gamma-CuTi-type ZrAg | PET-MAD-S 1.6 (machine-learned potential) | elastic constant C44 62.92 GPa | Poisson's ratio (Hill average) 0.315 | longitudinal speed of sound in a polycrystal 4.372 km/s | transverse speed of sound in a polycrystal 2.273 km/s | elastic Debye temperature 278.4 K
Fe5Ni3Pt2 (R-3m) | EAM (force field) | elastic constant C44 51.85 GPa
tetragonal La2MnSiO6 (P4/mmm) | MACE-MPA-0 (machine-learned potential) | elastic constant C44 39.25 GPa | Poisson's ratio (Hill average) 0.328 | longitudinal speed of sound in a polycrystal 6.115 km/s | transverse speed of sound in a polycrystal 3.096 km/s | elastic Debye temperature 454.1 K
trigonal ordered Ba0.5Sr0.5In2P2 (P-3m1) | PET-OMat-S (machine-learned potential) | elastic constant C44 33.45 GPa
rhombohedral Au3AsSe3 (R3c) | SevenNet-l3i5+D3(BJ) (machine-learned potential) | elastic constant C44 17.44 GPa | Poisson's ratio (Hill average) 0.353 | longitudinal speed of sound in a polycrystal 2.414 km/s | transverse speed of sound in a polycrystal 1.149 km/s | elastic Debye temperature 136.0 K
body-centered cubic Na | r2SCAN | elastic constant C44 6.24 GPa | Poisson's ratio (Hill average) 0.335 [measured: C44 4.2 GPa (cubic, single crystal, 298 K, adiabatic), Poisson's ratio 0.32 (bcc, polycrystal, derived from measured elastic moduli)]
tetragonal NbAs (I4_1md), using the NbP cell parameters | MACE-MPA-0+D3(BJ) (machine-learned potential) | elastic constant C44 119.8 GPa | Poisson's ratio (Hill average) 0.327 | longitudinal speed of sound in a polycrystal 7.541 km/s | transverse speed of sound in a polycrystal 3.824 km/s | elastic Debye temperature 516.7 K [measured: unstrained NbAs (Weyl semimetal phase, I41md): Debye temperature 450 K (single crystal, calorimetric, thermal relaxation calorimetry)]
rock-salt YSe (Fm-3m) | PW91 | elastic constant C44 14.58 GPa | Poisson's ratio (Hill average) 0.320 | longitudinal speed of sound in a polycrystal 4.600 km/s | transverse speed of sound in a polycrystal 2.367 km/s | elastic Debye temperature 274.0 K
trigonal Hg2ZnSTe2 (P3m1) | MACE-MPA-0+D3(BJ) (machine-learned potential) | elastic constant C44 8.97 GPa | Poisson's ratio (Hill average) 0.404 | longitudinal speed of sound in a polycrystal 2.750 km/s | transverse speed of sound in a polycrystal 1.102 km/s | elastic Debye temperature 119.7 K
trigonal Cd2AsCl (P3m1) | PBE (remark: doubtful) | elastic constant C44 5.36 GPa | Poisson's ratio (Hill average) 0.428 | longitudinal speed of sound in a polycrystal 2.588 km/s | transverse speed of sound in a polycrystal 0.921 km/s | elastic Debye temperature 99.01 K
trigonal ordered Mg0.5Zn0.5Se (P3m1) | MACE-MPA-0+D3(BJ) (machine-learned potential) | elastic constant C44 14.66 GPa
AlB2-type NbB2 | PET-OMat-S (machine-learned potential) | elastic constant C44 214.6 GPa | Poisson's ratio (Hill average) 0.193 | longitudinal speed of sound in a polycrystal 8.871 km/s | transverse speed of sound in a polycrystal 5.471 km/s | elastic Debye temperature 853.0 K [measured: Debye temperature 720 K (300 K)]
trigonal ordered Al1.5Ga1.5N2As (P3m1) | PET-MAD-S 1.6 (machine-learned potential) | elastic constant C44 57.83 GPa
rhombohedral AuAg3In (R3m) | SevenNet-l3i5 (machine-learned potential) | elastic constant C44 7.74 GPa | Poisson's ratio (Hill average) 0.452 | longitudinal speed of sound in a polycrystal 2.821 km/s | transverse speed of sound in a polycrystal 0.834 km/s | elastic Debye temperature 105.6 K
fcc Ir (Fm-3m) | LDA | elastic constant C44 289.7 GPa [measured: C44 256 GPa (fcc, 298 K)]
rhombohedral ScAgF4 (R-3m) | SevenNet-0 (machine-learned potential) | elastic constant C44 11.53 GPa
hexagonal MnMoN2 (P-6m2) | MACE-MPA-0 (machine-learned potential) (remark: not the ground state) | elastic constant C44 145.9 GPa | Poisson's ratio (Hill average) 0.238 | longitudinal speed of sound in a polycrystal 7.816 km/s | transverse speed of sound in a polycrystal 4.580 km/s | elastic Debye temperature 721.1 K
stishovite (SiO2) (P42/mnm) | PET-OMAD-S (machine-learned potential) | elastic constant C44 236.2 GPa | Poisson's ratio (Hill average) 0.208 | longitudinal speed of sound in a polycrystal 11.43 km/s | transverse speed of sound in a polycrystal 6.935 km/s | elastic Debye temperature 1147 K [measured: C44 252 GPa (stishovite (rutile structure), 298 K), Poisson's ratio 0.217 (stishovite, 298 K, isotropic aggregate average from single-crystal elastic constants), longitudinal speed of sound 11.92 km/s (stishovite, 300 K), transverse speed of sound 7.174 km/s (polycrystal, ultrasonic), Debye temperature 1152 K (stishovite, 298 K)]
tetragonal TlAlAs2 (P4/mmm) | PET-MAD-S 1.6 (machine-learned potential) | elastic constant C44 3.48 GPa | Poisson's ratio (Hill average) 0.407
trigonal ordered Cd0.5Zn0.5S (P3m1) | PET-OMAD-S (machine-learned potential) | elastic constant C44 20.17 GPa | Poisson's ratio (Hill average) 0.342 | longitudinal speed of sound in a polycrystal 4.597 km/s | transverse speed of sound in a polycrystal 2.251 km/s | elastic Debye temperature 269.1 K
trigonal ordered Sn0.5Si0.5C (P3m1) | PET-OMAD-S (machine-learned potential) | elastic constant C44 88.84 GPa
Cs2HfPCl (P-6m2) | PET-OMat-S (machine-learned potential) | elastic constant C44 4.26 GPa | Poisson's ratio (Hill average) 0.388 | longitudinal speed of sound in a polycrystal 2.899 km/s | transverse speed of sound in a polycrystal 1.239 km/s | elastic Debye temperature 122.0 K
trigonal PbVNAs (P3m1) | PET-OMat-S (machine-learned potential) | elastic constant C44 1.26 GPa | Poisson's ratio (Hill average) 0.442
RuCoIrSi6 (P3m1) | PET-OMat-S (machine-learned potential) | elastic constant C44 58.36 GPa